At the GGA-PBEsol level, Sn-site Al (site 2 of 2) in Sn₃GeO₈ (Cmmm, No. 65) (1 out of 6) shows a calculated largest gap near EF of 1.364 eV and a calculated E_gap (HOMO-LUMO) of 0.000 eV.

At the GGA-PBEsol level, FeNiB(010) (Ima2, No. 46) (7.5 Å thin film) shows a near-Fermi-level density of states (DOS, window half-width ≈ 0.2 eV) of 0.800 states/eV per atom, a spin polarisation near the Fermi level of -48.95 % and a maximum local spin moment of 2.406 μB.

According to GGA-PBEsol, Nb₂W₃Mo₂(100) (C2/m, No. 12) (14.8 Å thin film) has a work function Φ of 3.93 eV.

According to PBE+D3(BJ), a sheet of CdCl₂ (R3̄m, No. 166) (3-layer-thick film) has an electron affinity (EA) of 4.31 eV.

According to PW91, a (010) film of MgZnO₂ (~11 Å thick ({10-10} of the parent hexagonal lattice), outermost Mg replaced by Cd) has a calculated electronic band gap of 0.68 eV.

At the LDA level, La₆GaAs (P4/mmm, No. 123) shows a near-Fermi-level density of states (DOS, window half-width ≈ 0.4 eV) of 1.080 states/eV per atom.

According to GGA-PBE, ZrTi₂N₃ (Immm, No. 71) has a ΘD (elastic) of 779.3 K.

At the PBEsol+U level, orthorhombic ZnAs(001) (11.5 Å thin film) shows a calculated lowest direct band-gap energy E_dir of 0.798 eV.

At the GGA-PBEsol level, CsAgF₃(100) (I4/mcm, No. 140) (12.6 Å thin film) shows a work function Φ of 6.22 eV.

Measurements on undoped GeBi2Te4 (R-3m) find a band gap of 0.2 eV. According to PBE0, a neutral Ge vacancy in GeBi2Te4 (R3m) (28-atom cell) (remark: doubtful) has a calculated largest gap near EF of 0.622 eV.

At the LDA level, C substituting for N in Zn2NCl (P3m1) (under +2% of biaxial strain in the (0001) plane (on the ordered crystal's own axes), 11.1% C) (remark: doubtful: the moment doesn't fit the electron count, so bands are partly filled on this k-mesh) shows a calculated E_gap (HOMO-LUMO) of 0.000 eV.

At the HSE06@PBE level, SnBiSbTe₄ (P2₁/m, No. 11) (remark: doubtful: the step to a band edge, which was taken from another method's bands, may not hold here) shows a calculated electronic band gap of 0.52 eV.